First-principles data

[HSE06] tetragonal silver selenide (space group P42₁2, no. 90): computed smallest direct gap = 1.14 eV; vs expt.: Ag2Se (P212121): band gap 0.2 eV (polycrystal)
[r2SCAN+rVV10] Ba4MgHgP4 (space group Cm): computed smallest direct gap = 0.87 eV
[HSEsol] tetragonal I₂PSbZn₄ (space group I-4, no. 82): computed smallest direct gap = 2.26 eV, computed electronic band gap Eg with SOC included = 2.04 eV, crystallographic density Dx = 5.01 g cm⁻³, E_hull (compound itself excluded from the hull) = 23 meV per atom
[HSE06] triclinic AlMnO₆Sb₂ (space group P-1, no. 2): computed smallest direct gap = 2.81 eV
[HSE06] orthorhombic BaBiSnTe₅Tl (space group Cmc2₁, no. 36): computed smallest direct gap = 0.31 eV
[r2SCAN+rVV10] α-boron oxide: computed smallest direct gap = 7.64 eV
[HSE06] orthorhombic Be₅S₂Se₃ (space group Cmc2₁, no. 36): computed smallest direct gap = 4.39 eV, crystallographic density Dx = 3.61 g cm⁻³, E_hull (compound itself excluded from the hull) = 16 meV per atom
[HSE06] hexagonal BBeLiO₃ (space group P-6c2, no. 188): computed smallest direct gap = 6.90 eV